DFT results

Compound; Symmetry; Case; Method; Result; measured
In2Mg9O12; C2/m; ion: Cu, by: interstitial, directions: 1; r²SCAN (on a learned potential's structures, which DFT didn't relax again where its forces were small, with any size correction from that potential's own relaxations); Em (Cu_i, lowest-barrier path) 2.86 eV; -
Ga2InAs3; Cmc2_1; -; HSE06; "calculated min. direct gap 1.07 eV; calculated SOC-corrected band gap 0.95 eV"; -
Pd2USe4; I41/a; -; r²SCAN; total magnetic moment per atom 0.29 Bohr magnetons per atom; -
PtPd2Ni2; R-3m; -; r²SCAN; "shear modulus 83 GPa; E-modulus 218 GPa"; -
Hf3Ti3C4Bi2; P3m1; -; r²SCAN; "mass density 10.51 g/cc; atomization energy per atom 6.47 eV per atom; electronic density of states at the Fermi level N(EF) 0.40 per eV per atom"; -
Pt4YB(0001) slab; P6/mmm; slab: large; r²SCAN; "r2SCAN-calculated hydrogen adsorption energy ΔE_H -0.86 eV; r2SCAN-calculated sulfur adsorption energy ΔE_S -2.45 eV; r2SCAN-calculated ΔΔE_ads(H − S) 1.58 eV"; -
Hg2OCl2; P-1; scheme: MBD-FI, parts: layers; HSE06+TS (on r²SCAN+D4's structures); exfoliation energy from HSE06 with the Tkatchenko–Scheffler correction 18.9 meV/Å^2; -
Be2CdS3; Cmc2_1; -; r²SCAN; total magnetic moment per atom 0.00 Bohr magnetons per atom; -
TaSc6Te7I7; R32; -; optB86b-vdW; "interlayer sliding barrier 0.20 meV/Å^2; sliding barrier ΔE_slide (larger value if there are two inequivalent gaps) 0.60 meV/Å^2"; -
InLiGeSe4; I-4; -; r²SCAN+rVV10; total magnetic moment per atom 0.00 Bohr magnetons per atom; -
Hf3InN2; P6_3/mmc; -; r²SCAN; "surface energy of the easiest face's energetically favored termination at the upper limit of the N chemical potential 1.51 J m⁻²; WF of the most easily formed facet in its most stable termination at the nitrogen-rich chemical potential limit 4.23 eV"; -
Sc3CsO5; Pmmm; -; r²SCAN; "average surface energy of the equilibrium crystal shape 0.42 J m⁻²; relative area of the most exposed facet family in the Wulff construction 69 %; Wulff shape flatness 4.32; Wulff shape elongation 1.54; equilibrium crystal shape (ECS) sphericity Ψ 0.60; energy of formation for a particle 5 nanometres in size -3.326 eV per atom"; -
SnPbKRbBr2Cl4(102) slab; P2_1/m; -; r²SCAN+rVV10; surface formation energy 0.31 J m⁻²; -
K2O2; Cmce; -; r²SCAN; volume per atom 18.8 A^3/atom; volume = 19.10 Å³/atom (diffraction)
MgTiGe3O9; P-1; -; r²SCAN; total magnetic moment per atom 0.00 Bohr magnetons per atom; -
Nb3SbTe3Se2; Cm; -; rev-vdW-DF2; "mass density 7.10 g/cc; ΔE vs. competing phases 86 meV atom⁻¹; electronic density of states at the Fermi level N(EF) 0.48 per eV per atom"; -